{"compound": "ZrZn", "space_group": "Pm-3m", "system": "(310) surface", "method": "r2SCAN+rVV10", "E_surf [J m⁻²]": 2.24}
{"compound": "AlWSi", "space_group": "Fdd2", "method": "r²SCAN", "enthalpy of formation [eV per atom]": -0.23}
{"compound": "Zr2Te3", "space_group": "C2/m", "method": "r²SCAN", "principal plasma energy ratio ħω_p,mid/ħω_p,max": 0.97, "integrated solar absorptance A_sol of an optically flat surface [%]": 58, "T_vis (daylight, 10 nm thick film) [%]": 53, "−ε′/ε″ (633 nm)": 0.00, "spectral reflectance at 633 nm [%]": 36, "absolute reflectance anisotropy between polarizations at 633 nm [points]": 15}
{"compound": "GaHo3Te2", "space_group": "C2/m", "method": "r2SCAN+rVV10", "rigidity modulus [GPa]": 38, "Young modulus [GPa]": 94}
{"compound": "ScGeTe4", "space_group": "Cmc21", "method": "Boltzmann equation in r2SCAN+D4", "relative coherence contribution to the lattice thermal conductivity at 300 K (BTE, r2SCAN) [%]": 3.86, "mean relative phonon linewidth at 300 K (dispersion-corrected r2SCAN) [%]": 2.0}
{"compound": "ferroelectric orthorhombic ZrO2", "method": "r²SCAN", "crystal density [g/cc]": 5.99, "energy above the convex hull of competing phases [meV per atom]": 17, "crystal binding energy relative to isolated atoms [eV per atom]": 7.52, "experimental value": "ZrO2 (monoclinic, P21/c): density = 5.65 g/cm³; ZrO2 (phase not stated): cohesive energy = 7.573 eV per atom (heats of formation)"}
{"compound": "CaSbO2Cl", "space_group": "P21/m", "method": "G₀W₀@r2SCAN, with spin-orbit coupling where it matters, averaged at 300 K, over all directions", "average hole effective mass (G0W0) [m0]": 1.434}
{"compound": "TiMg6O8", "space_group": "Fm-3m", "method": "r²SCAN", "crystal density [g/cc]": 3.57, "energy above the convex hull of competing phases [meV per atom]": 32, "crystal binding energy relative to isolated atoms [eV per atom]": 5.54}
{"compound": "LiHf3N4", "space_group": "I4/mmm", "method": "r²SCAN", "magnetic moment [μB per atom]": 0.00}
{"compound": "CaCdZn2Se4", "space_group": "I-42m", "method": "r2SCAN+rVV10", "crystal density [g/cc]": 4.67, "energy above the convex hull of competing phases [meV per atom]": 140, "crystal binding energy relative to isolated atoms [eV per atom]": 3.25}
{"compound": "TaZrN", "space_group": "P4/nmm", "method": "r2SCAN, intrinsic part, bands filled at 300 K", "σSH (r2SCAN) [ħ/e S/cm]": -308}
{"compound": "ReZrSi", "space_group": "P-62m", "method": "phonons alone in r2SCAN, at 300 K", "electronic mean free path ℓ at T = 300 K calculated with r²SCAN [nm]": 8.6}
{"compound": "YAG (Y3Al5O12)", "space_group": "Ia-3d", "method": "r²SCAN", "largest eigenvalue of κ_lat (r2SCAN, phonon BTE, T = 300 K) [W/(m·K)]": 9.63, "lattice thermal conductivity enhancement on isotopic purification at 300 K (r2SCAN) [%]": 0.62}
{"compound": "Ga3Y5(11-22) slab", "space_group": "P63/mcm", "method": "r²SCAN", "workfunction [eV]": 3.32}
{"compound": "Li5NbO5", "space_group": "P-1", "method": "r²SCAN", "magnetic moment [μB per atom]": 0.00}
{"compound": "Ho4BS3", "space_group": "R-3m", "method": "r²SCAN", "remark": "4f moments left out; the magnetic order is undecided", "magnetic moment [μB per atom]": 0.07}
{"compound": "Sc2Rh12P7", "space_group": "P-6", "method": "r²SCAN", "enthalpy of formation [eV per atom]": -0.96}
{"compound": "Hg4Te3S", "space_group": "P-4m2", "method": "r2SCAN+rVV10", "volume [Å3/atom]": 32.3}
{"compound": "Fe3Hf2Si", "space_group": "P63/mmc", "method": "r²SCAN", "crystal density [g/cc]": 10.84, "energy above the convex hull of competing phases [meV per atom]": -15, "crystal binding energy relative to isolated atoms [eV per atom]": 5.75, "DOS at the Fermi level [per eV per atom]": 0.34}
{"compound": "SnInBa", "space_group": "P3m1", "method": "r²SCAN", "enthalpy of formation [eV per atom]": -0.67}
{"compound": "NbGaSr2O6(110) slab", "space_group": "I4/m", "method": "r²SCAN", "E_surf [J m⁻²]": 1.29}
{"compound": "V2Ga4O9", "space_group": "C2/m", "system": "gap: own, wavelength: 589, thickness: 30", "method": "r2SCAN+U with independent particles and r2SCAN+U's gap, at long wavelengths", "n(0) (IPA)": 2.05, "independent-particle birefringence Δn in the long-wavelength limit": 0.068}
{"compound": "MnNaRb2F6", "space_group": "I4/mmm", "method": "r²SCAN", "volume [Å3/atom]": 15.0, "experimental value": "volume = 15.15 Å³/atom (diffraction)"}
{"compound": "LaGaTe2", "space_group": "P21/m", "method": "r2SCAN+rVV10", "K0 [GPa]": 51}
{"compound": "Hf5Sb4", "space_group": "P63/mcm", "method": "r²SCAN", "volume [Å3/atom]": 21.6}
{"compound": "stannite-type InZn2CuSe4", "method": "a photodiode's simulation (drift-diffusion, with HSE06's gap and carriers and r2SCAN's spectrum)", "remark": "for evenly absorbed light, since the calculation absorbs none", "bandwidth (BW) as a photodiode [GHz]": 4.99, "photodiode saturation current density [A/cm²]": 788.8}
{"compound": "dehydroxylated pyrophyllite (Al2Si4O11)", "space_group": "P-1", "method": "r2SCAN+rVV10", "largest eigenvalue of κ_lat (r2SCAN, phonon BTE, T = 300 K) [W/(m·K)]": 12.13}
{"compound": "Ni11V6O26", "space_group": "P-1", "method": "r2SCAN+U", "enthalpy of formation [eV per atom]": -1.80}
{"compound": "AlHf3N4", "space_group": "Pm-3m", "system": "(100) surface", "method": "r²SCAN", "E_surf [J m⁻²]": 1.37}
{"compound": "Gd3ScO6", "space_group": "R-3", "method": "r²SCAN", "rigidity modulus [GPa]": 62, "Young modulus [GPa]": 163}
{"compound": "Tb2MnC4", "space_group": "Ibam", "method": "r²SCAN", "K0 [GPa]": 122}
{"compound": "La2GeP(101) slab", "space_group": "Cmcm", "method": "r²SCAN", "workfunction [eV]": 3.02}